SrCa3Sn4O12 (space group Pm) by r²SCAN+rVV10 => volume per atom 12.5 Å3/atom
LaMoO3 (space group Pnma) by r²SCAN+U+rVV10 => volume per atom 13.3 Å3/atom
MgZnS2 (space group Pna2_1) by r2SCAN => volume per atom 21.1 Å3/atom
KGdS2 (space group R-3m) by r2SCAN => volume per atom 26.5 Å3/atom; vs measured: volume 26.29 Å³/atom (293 K, diffraction)
ScS2 (space group C2/m) by r2SCAN => volume per atom 21.3 Å3/atom
Pb2Y2O7 (space group Fd-3m) by r2SCAN => volume per atom 13.8 Å3/atom
Cu2MgSiS4 (space group I-42m) by HSE06+D3 => volume per atom 18.1 Å3/atom; vs measured: Cu2MgSiS4 (Pmn21): volume 18.83 Å³/atom (293 K, diffraction)
CaUPt2Ge2 (space group Imm2) by r2SCAN => volume per atom 20.0 Å3/atom
B11 TiAu by PBEsol => volume per atom 16.4 Å3/atom; vs measured: TiAu (Pm-3m): volume 17.23 Å³/atom (diffraction)
Ba4TiO6 (space group R-3c) by r2SCAN => volume per atom 17.5 Å3/atom
PbTiO4 (space group I4_1md) by r2SCAN => volume per atom 12.2 Å3/atom
SrPd2Bi2 (space group P21/m) by r²SCAN+rVV10 => volume per atom 25.1 Å3/atom